According to r2SCAN+rVV10, Sr2Pd2In (C2/c) has a volume of 25.2 Å³/atom. Experimentally, it has a volume of 25.54 Å³/atom (diffraction).

At the PET-MAD-S 1.6 (machine-learned potential) level, trigonal Ga<sub>2</sub>AlAs<sub>3</sub> (P3m1) (+1.2% equibiaxial strain in (0001)) shows an energy relative to the unstrained cell of 3.253 meV/atom and a mean in-plane stress, positive in tension of 1.826 GPa.